First-principles data

Calculations on Ca₂ZrHfO₆ in No. 123 with SevenNet-l3i5 (machine-learned potential) (remark: without LO-TO splitting) yield a highest optical phonon frequency at Γ of 839 cm-1.

With DFT-PBEsol, we obtain for Pt₃Ni₅Si₄ in No. 156 ((10-10) biaxial strain, ε = +0.75%) a volume per atom of 12.4 Å³ per atom.

With DFT-PBE, we obtain for InGa₂PAs₂ in No. 156 (uniaxial strain ε = +3% along [11-20]) a volume per atom of 25.0 Å³ per atom.

Calculations on KSnI₂Br in No. 38 with DFT-r2SCAN yield a volume per atom of 46.3 Å³ per atom.

Calculations on ReSSe in No. 160 with optB88-vdW yield an elastic tensor component C13 of 32.04 GPa, an elastic tensor component C33 of 54.33 GPa, an elastic tensor component C44 of 12.71 GPa and a νH of 0.295.

With DFT-PBEsol, we obtain for Al₄PSb₃ in No. 25 ((001) biaxial strain, ε = +2%) a volume per atom of 27.3 Å³ per atom.

Calculations on a sheet of NiBr2 (on the lattice of NiCl2) with DFT-HSE06 yield a largest on-site spin moment of 1.568 μB.

Calculations on L10 PtFe in No. 123 with PW91 yield a net magnetization of 0.00 μB per atom. In experiments on it, the net moment is 1.7 μB/atom.